Calculated properties

Formula, Symmetry, Case, Method, Result, lab value
Au₂F₈Mg, P2₁/c, conduction-band electrons, HSE06+SOC, Seebeck coefficient S at T = 300 K and doping concentration 1e+18 cm⁻³ -710 μV K⁻¹; Seebeck coefficient S at T = 300 K and doping concentration 1e+19 cm⁻³ -512 μV K⁻¹; Seebeck coefficient S at T = 300 K and doping concentration 1e+20 cm⁻³ -314 μV K⁻¹; Seebeck coefficient S at T = 300 K and doping concentration 1e+21 cm⁻³ -122 μV K⁻¹, -
Mg3MoO6, R3, -, r2SCAN meta-GGA, maximum longitudinal piezoelectric stress coefficient 1.58 C/m2; maximum longitudinal piezoelectric coefficient d_33* 10.2 pC/N; largest piezoelectric shear constant d 19.4 pC/N; hydrostatic charge coefficient d_h (absolute value) 5.3 pC/N; highest longitudinal piezoelectric coefficient g 59.9 mV m/N; largest squared thickness coupling factor 6.2 %, -
LiO₄ScSi, Pnma, conduction-band electrons, r²SCAN+SOC, Seebeck coefficient S at T = 300 K and doping concentration 1e+18 cm⁻³ -688 μV K⁻¹; Seebeck coefficient S at T = 300 K and doping concentration 1e+19 cm⁻³ -490 μV K⁻¹; Seebeck coefficient S at T = 300 K and doping concentration 1e+20 cm⁻³ -301 μV K⁻¹; Seebeck coefficient S at T = 300 K and doping concentration 1e+21 cm⁻³ -148 μV K⁻¹, -
ordered Ga₀.₇₅Al₀.₂₅Sb, P-43m, -, HSE06+SOC, 600 K intrinsic carrier concentration 6.6e+15 cm⁻³; 900 K intrinsic carrier concentration 2e+17 cm⁻³, -
SrPtSbO6, P312, at 300 K, r2SCAN meta-GGA, "median v_g (heat carriers, lowest-κ direction) 1.5 km s⁻¹; median phonon scattering time for heat-carrying modes in the direction of poorest heat conduction 15 ps", -
Ba2MgP2, Ibam, at 600 K, r²SCAN+rVV10, ω at 50% κ_ph accumulation (100 nm grains) 45 1/cm; ω at 90% κ_ph accumulation (100 nm grains) 181 1/cm, -
aragonite-type lead carbonate, -, -, r2SCAN meta-GGA, ε(0) 27, "static permittivity 18.6 (powder, 288 K, dielectric measurement at 100 MHz)"
SrSnOTe, Pnma, electrons, HSE06+SOC, maximum PF/τ at 300 K 17 ×10¹⁰ W/(m K² s); maximum PF/τ at 600 K 46 ×10¹⁰ W/(m K² s); maximum PF/τ at 900 K 71 ×10¹⁰ W/(m K² s), -